Formula & Space group & Case & Method & Remark & Result & expt. \\
\hline
YMgPd₂ & Fm3̄m & - & r2SCAN, for the best-conducting or the mean polarisation & above a zero of ε1 at 2.80 eV that is too damped to count & lowest plasmon energy (best-conducting or mean polarization) 11.35 eV & - \\
Be3PdS4 & P42/mmc & temperature: 300, bands: hse06, carriers: holes, doping: 19 & r2SCAN's bands fitted to HSE06's (with spin-orbit coupling) & - & Eg of the adopted band structure in HSE06 with spin-orbit interaction 2.77 eV & - \\
Zr₂ReTc₃ & R3̄m & - & r²SCAN & - & net magnetization 0.00 Bohr magnetons per atom & - \\
ScCuGe & P63mc & - & r²SCAN & - & computed energy band gap 0.00 eV & - \\
Mg₄ScPS₄ & Cmmm & - & a calculation of effective masses (r2SCAN on HSE06's structure, without spin-orbit coupling) & or more & heaviest principal electron mass 50 m0 & - \\
calcium nickel nitride & P4/mmm & - & phonons alone in PBEsol, at 300 K & - & 300 K mean free path of conduction electrons 32.7 nm & - \\
LuThRh8B8 & P-4m2 & - & PBEsol, Reuss's bound at 300 K & - & bulk modulus in the Reuss approximation at room temperature calculated with the PBEsol functional 245.8 GPa & - \\
scandium orthophosphate & Cmcm & - & r²SCAN & - & computed energy band gap 4.00 eV & ScPO4 (I41/amd): optical gap 7.0 eV (single crystal, excitonic) \\